Computed values

monoclinic GeO8Si3 [C2, no. 5], -2.4% [010] uniaxial strain
functional: DFT (PBEsol)
V/N: 14.4 A^3/atom

cubic PbHfO3 [Pm-3m]
functional: DFT (PBE)
V/N: 14.5 A^3/atom
experiment: PbHfO3 (Pbam): volume 14.12 Å³/atom (diffraction)

L12 FePd3
functional: DFT (PBE)
V/N: 14.7 A^3/atom

periclase (MgO), external pressure of 6 GPa
functional: PET-OMat-S (machine-learned potential)
V/N: 9.3 A^3/atom
experiment: MgO (Fm-3m) at ambient pressure: volume 9.34 Å³/atom (diffraction)